Calculated properties

tetragonal hafnium tantalum niobium nitride (HfTaNb2N4) (space group #99) | PBE | volume per atom: 11 A^3/atom
rhombohedral CaCAs2 (space group #166) | PET-OMat-S (machine-learned potential) | lowest q = 0 optical phonon frequency ν_opt (minus sign if imaginary): 85.11 cm-1
In3P2As (space group I-4m2) | PET-OMat-S (machine-learned potential) (remark: without LO-TO splitting) | highest Γ-point phonon frequency: 302 cm-1
wurtzite ZnSe (space group P63mc) | Stillinger-Weber (force field) | volume per atom: 23 A^3/atom; vs lab value: volume 22.39 Å³/atom (diffraction)